Formula & Symmetry & System & Functional & Remark & Result & experiment \\
\hline
orthorhombic Nb$_{2}$TaC$_{3}$ & Immm & -1% biaxial strain in the (001) plane & PET-OMAD-S (machine-learned potential) & - & strain energy per atom 3.527 meV per atom; average in-plane normal stress (+ tensile, − compressive) -5.229 GPa & - \\
orthorhombic scandium tantalate & Cmmm & -1.2% biaxial strain in the (001) plane & SCAN & - & calculated min. direct gap 2.962 eV & - \\
tetragonal WZrCuO$_{6}$ & P4$_{2}$nm & - & LDA+U & - & total magnetic moment per atom 0.11 μ_B/atom & - \\
trigonal ZnCd$_{5}$S$_{3}$Se$_{3}$ & P3m1 & +1% biaxial strain in the (0001) plane, other dimensions held & r2SCAN meta-GGA & - & calculated min. direct gap 1.133 eV & - \\
dolomite-type SrB$_{2}$SnO$_{6}$ & - & - & PET-MAD-S 1.6 (machine-learned potential) & - & volume per atom 11.9 Å³ per atom & volume 11.82 Å³/atom (diffraction) \\
trigonal In$_{3}$Pt$_{2}$ & P$\bar{3}$m1 & - & DFT (PBE) & - & electronic DOS in a window of about ±0.2 eV centered on the Fermi energy 0.250 states/eV per atom & - \\
orthorhombic Fe$_{2}$BaS$_{3}$ & Cmcm & +1.5% uniaxial strain along [100] & DFT (PBE) & doubtful & cell length a 8.886 Å; lattice parameter b 10.65 Å; unit-cell edge length c 5.170 Å; density 4.687 g/cm^3; average nearest-neighbor distance ⟨d$_{NN}$⟩ 2.356 Å; minimum first-shell coordination distance d$_{min}$ of Fe 2.171 Å & Fe2BaS3 (orthorhombic ladder structure, Cmcm): a = 8.787, b = 11.225, c = 5.288 Å (295 K, neutron powder diffraction, on the paper's own axes) \\
orthorhombic HgSTe$_{4}$ & Pmmn & - & MACE-MPA-0 (machine-learned potential) & - & volume per atom 31.6 Å³ per atom & - \\
trigonal ZnMgO$_{2}$ & P3m1 & -4.5% biaxial strain in the (0001) plane & DFT (PBE) & - & strain energy per atom 32.63 meV per atom; average in-plane normal stress (+ tensile, − compressive) -10.02 GPa & - \\
rhombohedral GeSi$_{3}$O$_{8}$ & R3m & - & vdW-DF-C09 & - & directionally averaged hole effective mass (harmonic mean) 1.742 mₑ & - \\
Y6Co5In2Ga15 & C2/m & - & DFT (PBE) & - & volume per atom 17.9 Å³ per atom & - \\
cubic barium zirconate & Pm$\bar{3}$m & on the lattice of SrZrO3 & DFT (PBE) & - & average nearest-neighbor distance ⟨d$_{NN}$⟩ 2.260 Å; mean Ba-site bond distance (CN = 12) 2.952 Å & - \\